PtZrGe (space group F-43m, No. 216) by mBJ -> calculated E_g 1.37 eV
L1₁-ordered CuPt, at 3 gigapascals by r²SCAN -> calculated E_g 0.00 eV
AlGa3P4 (space group I-42m, No. 121), with the lattice vectors of Ga3AlAs4 by HSE06@PBE -> calculated E_g 1.97 eV
defect chalcopyrite ZnGa2Se4 (space group I-4) by HSE06@PBE -> calculated E_g 2.41 eV [measured: band gap = 2.2 eV (defect chalcopyrite, 298 K, approximate)]
Ge3Si (space group P-4m2, No. 115), -1.5% equibiaxial strain in (001) by vdW-DF-cx (remark: doubtful: the gap is so narrow that the bands may be crossed or inverted) -> calculated E_g 0.10 eV
LaKO2 (space group R-3m, No. 166) by WC -> calculated E_g 3.76 eV
AlGa2PSb2 (space group I-4m2, No. 119), with the lattice vectors of Ga2AlPAs2 by PBEsol -> calculated E_g 0.30 eV
Al2GaP2As (space group I-4m2, No. 119) by PBE -> calculated E_g 1.60 eV
YInSc2N4 (space group Cmmm, No. 65) by r²SCAN -> calculated E_g 1.16 eV
rock-salt CsH (space group Fm-3m, No. 225) by HSE06@PBE -> calculated E_g 3.16 eV [measured: band gap = 4.4 eV (at zero pressure)]
PbCd2S3 (space group I-4m2, No. 119), with the lattice vectors of Cd2HgS3 by HSE06@PBE -> calculated E_g 1.82 eV
kotulskite (PdTe) (space group P63/mmc) by HSE06 -> calculated E_g 0.00 eV [measured: band gap = 0 eV (NiAs type, a metal, no gap)]
CaSr (space group P4/mmm, No. 123) by PBE -> calculated E_g 0.00 eV
Ba2SrAl3Ge3H3 (space group R3) by PBEsol (remark: doubtful: the k-points may have missed a band edge, or a crossing of bands) -> calculated E_g 0.70 eV
MgZnSe2 (space group R-3m), -3.6% uniaxial strain along [0001], other dimensions held by PBEsol -> calculated E_g 0.26 eV
vacancy-ordered double perovskite SnCs2Cl6, +0.5% equibiaxial strain in (001) by HSE06@PBE -> calculated E_g 4.03 eV [measured: unstrained SnCs2Cl6 (Fm-3m): optical gap = 4.89 eV (powder, diffuse reflectance)]